GaIn5N6 (P31m) was studied in DFT (r2SCAN), where its G_Hill equals 63.43 GPa, its E_VRH equals 166.5 GPa, its C11 equals 240.0 GPa, its C12 equals 113.6 GPa and its C13 equals 93.79 GPa.
SnCdS2 (P4/nmm) was studied in rev-vdW-DF2, where its formation energy equals -0.36 eV per atom.
ZrNiGe (F-43m) (on the lattice of TiNiGe) was studied in DFT (PBE), where its net magnetization equals 0.00 Bohr magnetons per atom.
As measured, unstrained ZnTe (zinc blende, F-43m) has a highest zone-centre phonon of 177 cm⁻¹ (single crystal, 300 K, off-resonance Raman). Within DFT (r2SCAN), ZnTe (zinc telluride) (P6422) (under biaxial strain of +1.5% in the (0001) plane) (remark: without LO-TO splitting) is found to have a highest Γ-point phonon frequency of 186 cm⁻¹.
WGe2 (tungsten digermanide) (I4/mmm) was studied in RPBE (remark: without LO-TO splitting), where its highest Γ-point phonon frequency equals 260 cm⁻¹.
In4CN3 (Pm-3m) (in the Hf4CN3 lattice) was studied in DFT (PBEsol), where its K0 equals 268 GPa.
ZrPbO2Se (P4mm) (under biaxial strain of +2% in the (100) plane) was studied in DFT (LDA), where its V/N equals 19.2 Å³/atom.
Within PET-OMAD-S (machine-learned potential), NaBiS2 (sodium bismuth sulfide) (R-3m) (under biaxial strain of -1% in the (0001) plane) (remark: without LO-TO splitting) is found to have a highest Γ-point phonon frequency of 264 cm⁻¹.
InSbS3 (C2/m) (in the BiSbS3 lattice) was studied in PBE+D3(BJ) (remark: doubtful), where its mean density of states in a window of roughly ±0.2 eV centred on EF equals 0.070 states/eV per atom.
Within DFT (PBEsol), SnCuAg2 (Pmm2) is found to have a V/N of 16.8 Å³/atom.
NiCO3 (R-3c) (-1% uniaxial strain along [11-20]) was studied in DFT (r2SCAN), where its calculated minimum direct band gap equals 2.995 eV.
Ga8Te3Se3S2 (Pm) was studied in HSE06@PBE, where its calculated minimum direct band gap equals 1.141 eV.
Within DFT (LDA), Al3B5Sb8 (Imm2) is found to have a calculated band gap of 0.00 eV.
Within HSE06@PBE, Rb2HgF4 (I4/mmm) (at 1 GPa) is found to have a calculated band gap of 3.61 eV.
PbZn3Se2Te2 (R3m) was studied in DFT (PBE), where its V/N equals 31.7 Å³/atom.
NiTaHfSi2 (I-4m2) was studied in SevenNet-l3i5 (machine-learned potential), where its formation energy equals -0.48 eV per atom.
Within DFT (PBE), Li2Na2TeSe3 (P3m1) (at 1.5 GPa) is found to have a calculated band gap of 0.00 eV.
ScNbO4 (scandium niobate) (Cmmm) was studied in DFT (PBEsol), where its D_calc equals 4.745 g/cm^3, its average distance from each atom to its closest neighbor equals 1.992 angstrom, its lattice constant a equals 6.647 angstrom, its b-axis length equals 6.833 angstrom, its unit-cell edge length c equals 3.110 angstrom and its ⟨d⟩ from the Sc site to its 6 NNs equals 2.096 angstrom.
Within DFT (PBEsol), LuYO3 (P3m1) (remark: doubtful) is found to have a directionally averaged hole effective mass (harmonic mean) of 0.800 m_e.
Within DFT (PBE), Mn16HfSm2 (R3m) is found to have a formation energy of 0.06 eV per atom.
Sn2TiSi3O12 (P2) (+2% equibiaxial strain in (100), other strain components zero) was studied in DFT (PBEsol), where its average distance from each atom to its closest neighbor equals 1.692 angstrom, its minimum distance from Ti to its nearest neighbors equals 1.798 angstrom and its longest Ti bond length in the first coordination shell equals 1.808 angstrom.
Within MACE-MPA-0 (machine-learned potential), Ir2N (Fm-3m) is found to have a V/N of 12.0 Å³/atom.
CuAl (P-6m2) (uniaxial [1-100] strain of +2%, laterally clamped) was studied in EAM (force field) (remark: without LO-TO splitting), where its highest Γ-point phonon frequency equals 302 cm⁻¹.
Within HSE06@PBE, ZrHfSrBaO6 (F-43m) is found to have a calculated minimum direct band gap of 5.270 eV.
In the lab, AgBr (Fm-3m) at ambient pressure shows a band gap of 2.68 eV. bromargyrite (silver bromide) (at 1 GPa) was studied in GW (G₀W₀@PBE), where its calculated band gap equals 1.76 eV.
Within DFT (PBE), Mo3WNbTa3 (Cmm2) is found to have a calculated band gap of 0.00 eV.
Within r2SCAN+rVV10, MoWS3Se (Cm) (remark: doubtful: it includes the strain energy of another functional's geometry) is found to have a formation energy of -0.92 eV per atom.
Within PET-MAD-S 1.6 (machine-learned potential), Cd2SrAs2 (P-3m1) is found to have a lowest optical phonon frequency at Γ (imaginary shown as negative) of 61.62 cm⁻¹.
TaPtSe4 (C2/c) was studied in optB88-vdW, where its mean density of states in a window of roughly ±0.4 eV centred on EF equals 0.502 states/eV per atom.
In the lab, GeP (C2/m) shows a = 15.14, b = 3.638, c = 9.19 Å (on the paper's own axes). In the lab, GeP (tetragonal high-pressure phase (distorted NaCl), quenched, I4mm) shows a density of 4.9 g/cm³ (X-ray density). Within rVV10, monoclinic germanium phosphide is found to have a lattice constant a of 15.51 angstrom, a b-axis length of 3.716 angstrom, a unit-cell edge length c of 9.355 angstrom, a D_calc of 3.903 g/cm^3, an average distance from each atom to its closest neighbor of 2.393 angstrom and a conventional-cell β of 101.2 deg.
Within PBE+U, BaFe2Ga2O7 (C2/c) is found to have a max. atomic spin moment ms of 4.190 Bohr magnetons.
Within DFT (PBE), Ga2Al4PAs5 (P3m1) is found to have a formation energy of -0.47 eV per atom.